Simulation summary

According to GW (G0W0 from PBE), monoclinic HfS3 (hafnium sulfide) (space group P2_1/m) ((001) biaxial strain, ε = +3%) has a calculated minimum direct band gap of 2.069 eV. In experiments on HfS3 (monoclinic ZrSe3-type, P21/m), the smallest direct gap is 2.3 eV (nanostructure, UV-vis-NIR absorption).

At the PBE+D3 level, 3C-SiC shows a calculated minimum direct band gap of 4.531 eV. Experiment gives SiC (F-43m) a smallest direct gap of 6.0 eV (3C, 298 K).